DFT results

Task: estimate the DFT-PBEsol result for Zr<sub>5</sub>Al<sub>2</sub>C<sub>3</sub> in R-3m (+1.6% (11-20) biaxial strain).
Answer: volume per atom 17 Å^3/atom

Q: What does DFT (LDA) give for alpha-manganese monosulfide (remark: not the ground state; doubtful)?
A: The volume per atom is 14 Å^3/atom.
When MnS (Fm-3m) is measured, the volume is 17.82 Å³/atom (diffraction).

Q: What does rev-vdW-DF2 give for Ge<sub>2</sub>SbGaTe<sub>5</sub> in P3m1?
A: The volume per atom is 28 Å^3/atom.

Task: estimate the DFT-PBE result for WS3 in P6/mmm.
Answer: volume per atom 28 Å^3/atom